First-principles data

F4 Hg1 Pd1 (space group P2₁/c)
functional: r2SCAN
theoretical band-gap energy: 1.06 eV

Pd1 Pt1 S2 (space group Pmmm)
functional: rev-vdW-DF2
heat of formation: -0.41 eV atom⁻¹

Cs2 Fe2 Li1 S4 (space group C2)
functional: r2SCAN
average volume per atom: 25.7 Å3/atom

HfH3(BH4) (space group Pccm)
functional: PBE
average volume per atom: 7.8 Å3/atom

Tl2Cd3(CN2)4 (space group C2/m)
functional: r2SCAN+rVV10
theoretical band-gap energy: 1.94 eV

B8 Be4 Te3 Ti9 (space group P6̄2m)
functional: r2SCAN
shear modulus μ: 146 GPa
Young's modulus of elasticity: 338 GPa

Li2AgSb (space group F-43m)
functional: HSE06
heat of formation: -0.53 eV atom⁻¹

C2 Ca1 O6 Sr1 (space group Pmc2₁)
functional: r2SCAN
heat of formation: -2.45 eV atom⁻¹

orthorhombic CsPbBr3 (space group Pnma)
functional: HSE06
theoretical band-gap energy: 3.97 eV

HfPtSi (space group P4/nmm)
functional: r2SCAN
volumetric mass density: 13.50 g cm⁻³
energy above the lowest-energy combination of other phases: 207 meV/atom
E_coh: 6.53 eV atom⁻¹
DOS at EF: 0.21 per eV per atom

Al2 Se2 Te1 (space group I4₁md)
functional: r2SCAN+rVV10
magnetic moment per atom: 0.00 Bohr magnetons per atom

Al3 B1 H16 Li4 (space group I4̄)
functional: DD-RSH-CAM
theoretical minimum direct energy gap less the fundamental gap with the dielectric-dependent range-separated hybrid DD-RSH-CAM: 0.46 eV

B3 Li1 O5 (space group C2)
functional: r2SCAN
average volume per atom: 9.4 Å3/atom
expt.: B3 Li1 O5 (Pna21): volume = 9.06 Å³/atom (298 K, diffraction)

Mn2 O6 Te1 (space group P312)
functional: r2SCAN+U
theoretical band-gap energy: 1.25 eV

As1 Pd1 Sc1 (space group P6̄2m)
functional: r2SCAN, at 300 K with vibrations
r2SCAN volume at room temperature including vibrational effects: 17.38 Å3/atom

K1 Mo1 O6 V1 (space group P1)
functional: HSE06
theoretical lowest direct bandgap: 4.05 eV

Ca1 In1 Rh1 (space group Pnma)
functional: PBE
theoretical band-gap energy: 0.00 eV

Cu1 In1 S2 (space group P3m1)
functional: r2SCAN+rVV10
heat of formation: -0.56 eV atom⁻¹
expt.: Cu1 In1 S2 (I-42d): formation enthalpy = -221.7 kJ/mol

Cl14 Cs2 La3 Y1 (space group P2₁/m)
functional: HSE06
theoretical band-gap energy: 5.77 eV

K1 Li2 Sb1 (space group Fm3̄m)
functional: PBE
magnetic moment per atom: 0.00 Bohr magnetons per atom

U4ZrSiSb3 (space group P-6c2)
functional: PBE
magnetic moment per atom: 0.00 Bohr magnetons per atom

Co1 Os1 V1 Zn1 (space group P4/nmm)
functional: r2SCAN
shear modulus μ: 116 GPa
Young's modulus of elasticity: 296 GPa

Co9 P4 (space group Pm3̄m)
functional: r2SCAN
magnetic moment per atom: 0.23 Bohr magnetons per atom

Li₂WO₄·H₂O (space group P2/c)
functional: G0W0@r2SCAN
theoretical smallest vertical QP gap minus fundamental QP gap (G₀W₀ without e–h interaction): 0.06 eV

B4 Co1 Ru3 Y1 (space group P2₁/m)
functional: r2SCAN
volumetric mass density: 8.24 g cm⁻³
energy above the lowest-energy combination of other phases: 16 meV/atom
E_coh: 6.33 eV atom⁻¹
DOS at EF: 0.09 per eV per atom

Mn1 Si2 Th1 (space group Cmcm)
functional: r2SCAN
magnetic moment per atom: 0.00 Bohr magnetons per atom

As1 Cu4 Te3 (space group Cmm2)
functional: PBEsol
heat of formation: 0.01 eV atom⁻¹

Bi3 In1 Se6 (space group R3m)
functional: r2SCAN+rVV10
remark: the crystal is unstable
energy required to release solid Se: 0.59 eV atom⁻¹

Al4 Ca1 (space group I4/mmm)
functional: r2SCAN
magnetic moment per atom: 0.00 Bohr magnetons per atom

Ge1 La1 Os1 (space group P4/nmm)
functional: r2SCAN
heat of formation: -0.55 eV atom⁻¹

Ca1 O3 Ti1 (space group R3̄)
functional: HSE06
average volume per atom: 12.1 Å3/atom
expt.: Ca1 O3 Ti1 (Pnma): volume = 11.18 Å³/atom (298 K, diffraction)

Ba2NiNbO6 (space group R-3m)
functional: PBE+U
theoretical lowest direct bandgap: 1.56 eV